Simulation summary

r2SCAN meta-GGA run on CdHg₃Te₄ (I4̄2m) (remark: without LO-TO splitting) finished: highest phonon wavenumber at q = 0 (without LO–TO splitting) = 146 cm^-1
HSE12 run on GaN₂Nb₄Si (P6̄m2) finished: density of electronic states g(E) within roughly 0.2 eV on either side of the Fermi level = 0.344 states/eV per atom
HSE06 hybrid DFT run on BePbZn2S4 (I-42m) finished: heat of formation = -0.79 eV/atom
SevenNet-0 (machine-learned potential) run on Mo₂Ta (P4/mmm) finished: V/N = 16.7 Å³ per atom
PET-OMAD-S (machine-learned potential) run on HfInZnZr (I4/mmm) finished: G_VRH = 46.65 GPa, VRH Young's modulus = 121.5 GPa, frequency of the highest optical mode at Γ in the computed cell = 206.3 cm^-1, energy relative to the composition-weighted average of Zr₂ZnIn and Hf₂ZnIn in their P4/mmm forms = -2.524 meV per atom, Hill-averaged Poisson ratio = 0.302, longitudinal sound velocity vl (polycrystalline) = 4.125 km s⁻¹
PET-OMAD-S (machine-learned potential) run on CsGe₂KPd (P6̄m2), +2% (101̄0) biaxial strain finished: lowest zone-center optical phonon frequency (negative if imaginary) = 15.78 cm^-1
HSE06 hybrid DFT run on Cu₂GeHgSe₃Te (Cm) finished: heat of formation = -0.32 eV/atom
PET-OMAD-S (machine-learned potential) run on MoP (Pnma) finished: heat of formation = -0.67 eV/atom
PET-MAD-S 1.6+D3(BJ) (machine-learned potential) run on At₃BrHg₂ (Cm) finished: vt (polycrystal) = 0.763 km s⁻¹, θD from the mean sound velocity = 73.78 K
r2SCAN meta-GGA run on La₃S₄Sc (Pm3̄m) finished: heat of formation = -2.26 eV/atom
rVV10 run on HfSe₅Sn₂Te (Cm), same cell size and shape as HfPt₂Se₅Te finished: density of electronic states g(E) within roughly 0.2 eV on either side of the Fermi level = 0.233 states/eV per atom
r2SCAN meta-GGA run on BaCuZn (P6̄m2), same cell size and shape as BaAuCu finished: ρ0λ along c = 14.99 10⁻¹⁶ Ω m²
r2SCAN meta-GGA run on B2 AlRu, -4.5% strain applied along the [111] axis finished: lattice parameter a = 2.960 Å, ρ = 8.216 g/cc, average nearest-neighbor distance = 2.466 Å, shortest Al nearest-neighbour distance = 2.466 Å, longest Al–neighbour distance in the first coordination sphere = 2.595 Å, mean lateral strain ε_lat = 1.087 %; vs measured: unstrained AlRu (Pm-3m): a = 2.992 Å (diffraction); unstrained AlRu (CsCl type (B2), Pm-3m): density 7.87 g/cm³ (theoretical density)
DFT (PBEsol) run on LaYO3 (P3m1), -0.75% biaxial strain in the (0001) plane finished: V/N = 14.5 Å³ per atom
DFT (PBEsol) run on LaO₆Sc₃ (R3̄) finished: electron band mass = 1.56 m₀
r2SCAN meta-GGA run on AlMg₃Sc₃Zn₂ (P6̄2m) finished: heat of formation = -0.23 eV/atom